DFT results

* HfZrSe4 (P-3m1), neutral Vac_Zr, 24-atom simulation cell: DFT (LDA) (remark: doubtful) M_tot per cell 0.002 Bohr magnetons, largest local magnetic moment (spin contribution) 0.000 Bohr magnetons
* Ir2Pd3 (Immm): PET-OMat-S (machine-learned potential) cell volume per atom 14.9 Å³/atom
* LiScBi2O7 (C2), N_O (site 3 of 4), x_N = 7.14%: DFT (PBE) unit-cell parameter a 7.274 Å, unit-cell parameter b 8.002 Å, lattice constant c 5.455 Å, avg. dopant–NN distance (2 neighbors) 2.214 Å, relative change in volume per atom 1.148 %
* 4H-metallic silver (P63/mmc), (0001) facet, 4.7-Å-thick slab: DFT (LDA) (remark: doubtful: the k-mesh, or the interpolation on it, may be too coarse) work function 4.81 eV; vs measured: Ag (Fm-3m): work function 4.3 eV (bulk)
* Sn2SSe (Pmc21), 2D sheet, 2L: HSE06@PBE (remark: doubtful) conduction band minimum below the vacuum level 3.34 eV
* θ-Al2Cu, (101) facet, 5.7-Å-thick slab: WC work function 4.48 eV
* tetragonal lanthanum carbide, (001) facet, 9.8-Å-thick slab: DFT (PBEsol) work function 4.23 eV
* FeCo6Pt7 (P4/mmm), Pb substituting for Pt (site 3 of 4), 14.3% Pb: DFT (PBE) DOS within ~0.4 eV of E_F 1.222 states/eV per atom, spin polarisation in the vicinity of the Fermi level -65.21 %, M_tot per cell 16.83 Bohr magnetons, largest local magnetic moment (spin contribution) 3.053 Bohr magnetons
* tetragonal Fe2As (P4/nmm), (100) surface, 7.3 Å film: MACE-MPA-0 (machine-learned potential) γ_surf 1.20 J/m2
* Cd5S3Se2 (Cm), neutral Cd-on-Se antisite (site 1 of 2), 30-atom cell: PBEsol+D3(BJ) (remark: doubtful) M_tot per cell 0.000 Bohr magnetons
* KSnAs (P63mc), Bi_Sn, site fraction 1/8: DFT (r2SCAN) unit-cell parameter a 4.179 Å, lattice constant c 12.79 Å, avg. dopant–NN distance (3 neighbors) 2.803 Å, relative change in volume per atom 1.772 %
* alpha-elemental iron, (001) facet, 4.2-Å-thick slab: DFT (PBE) work function 3.80 eV; vs measured: work function 4.67 eV ((001) face)
* CdZnSiO4 (I212121), neutral Zn_Si, 28-atom simulation cell: r²SCAN+rVV10 M_tot per cell 2 Bohr magnetons, largest local magnetic moment (spin contribution) 0.369 Bohr magnetons
* Ba2Ag2PBi (P-6m2): PBE+D3 calculated energy gap 0.00 eV
* α-tungsten silicide, (101) facet, 14.8-Å-thick slab: DFT (PBEsol) mean nearest-neighbour distance 2.568 Å, vertical distance between the film's topmost and bottommost nuclei 13.65 Å, min. internuclear distance 2.530 Å
* Nb3In (Pm-3n): DFT (PBEsol) DOS within ~0.4 eV of E_F 1.327 states/eV per atom, Γ-point frequency of the computational cell's topmost phonon branch 200.4 cm⁻¹
* FePdSn4 (I422): DFT (PBEsol) DOS within ~0.4 eV of E_F 0.586 states/eV per atom, spin polarisation in the vicinity of the Fermi level -25.21 %, largest local magnetic moment (spin contribution) 1.459 Bohr magnetons
* AgCuIn4 (I422), Li_Cu, site fraction 1/4: DFT (PBE) DOS within ~0.4 eV of E_F 0.365 states/eV per atom
* Ba2ZrTiO6 (Fm-3m): DFT (PBE) unit-cell parameter a 8.242 Å, mass per unit volume 6.048 g cm⁻³, mean nearest-neighbour distance 2.197 Å, average distance between Ba and its 12 nearest neighbours 2.914 Å
* PdCu5 (C2/m): DFT (PBE) cell volume per atom 12.6 Å³/atom
* ZnSn2O5 (Cmcm): revTPSS calculated energy gap 1.05 eV
* W2Mo2SeTe7 (P3m1), neutral W vacancy (next to 3 Se and 3 Te), 36-atom cell: DFT (LDA) largest local magnetic moment (spin contribution) 0.001 Bohr magnetons
* Mo12IrRhNi2 (Fm-3): SevenNet-0 (machine-learned potential) cell volume per atom 15.3 Å³/atom
* MgCd, (110)-oriented film, ca. 8 Å thick, outermost cadmium exchanged for lead: DFT (PBEsol) work function 3.92 eV